ordered PtPdTe₃.₅S₀.₅ in #156, well-separated dopants by DFT (PBEsol) → a-axis lattice constant 7.969 Å, unit-cell parameter c 10.17 Å, minimum distance between the two sulfur atoms 5.031 Å
BaLiH₃ in #221, neutral hydrogen vacancy, simulation box of 40 atoms by DFT (PBEsol) → calculated largest Eg near the Fermi energy 1.196 eV, calculated highest occupied to lowest unoccupied eigenvalue gap 0.000 eV
tetragonal TiSrO₃ in #140 by r²SCAN+D3(BJ)-ATM → calculated Eg 2.33 eV [observed: band gap 3.26 eV (perovskite, single crystal, 3 K, optical absorption)]
ordered Ge₀.₅Si₀.₅O₂ in #113, (001) face, 11.2 Å thick layer by DFT-LDA → ionization potential (IP) 6.55 eV
HfSe in #187 by DFT (PBEsol) → cell volume per atom 18.7 Å^3/atom
WGeSi in #107, germanium-site antimony, 1/9 substitution by r2SCAN meta-GGA → D(E) averaged from about 0.4 eV below to about 0.4 eV above EF 0.169 states/eV per atom
ordered Hf₀.₇₅Zr₀.₂₅N in #8 by DFT-LDA → D(E) averaged from about 0.4 eV below to about 0.4 eV above EF 0.249 states/eV per atom
AlNi₂Ti₂Sb in #160, titanium-site yttrium (site 1 of 2), 1/8 substitution by DFT (PBEsol) → a-axis lattice constant 4.096 Å, unit-cell parameter c 20.40 Å, ⟨d⟩ from the doped site to its 10 NNs 2.828 Å, lattice volume change on a per-atom basis 3.170 %
Cs3RbH4 in Pm-3m by SevenNet-0+D3(BJ) (machine-learned potential) → arithmetic mean of the Voigt and Reuss shear moduli 8.36 GPa, Young's modulus E in the Hill approximation 21.29 GPa, highest zone-center phonon frequency of the computed cell 427.7 cm^-1, mixing energy relative to CsH and RbH in the Fm-3m structure 3.644 meV/atom
beta′-ZnCu, (110) face, 10.5 Å thick layer by PBEsol+D3(BJ) → D(E) averaged from about 0.2 eV below to about 0.2 eV above EF 0.352 states/eV per atom
Ti2Ag in I4/mmm, (101) surface, 11.4 Å film by WC (remark: doubtful: it includes the strain energy of another functional's geometry) → γ_surf 2.06 J m-2
TaSiC2 in R3m, (11-20) surface, 9.6 Å film by PET-MAD-S 1.6 (machine-learned potential) → γ_surf 2.22 J m-2
ordered SrHf₀.₅Zr₀.₅O₃ in #12 by DFT (PBEsol) (remark: doubtful) → harmonic average of the effective mass of holes over crystal directions 2.232 m_0
wurtzite SiC, (10-10) face, H-passivated thin film, t = 5.4 Å by DFT (PBE) → ionization potential (IP) 5.06 eV
W3MoS4O4 in Cm by DFT-LDA → CBM effective mass 0.64 m_0
BiNa₂SbO₄ in #5, (100) face, 5.9 Å thick layer by PBE+D3 → EA 3.25 eV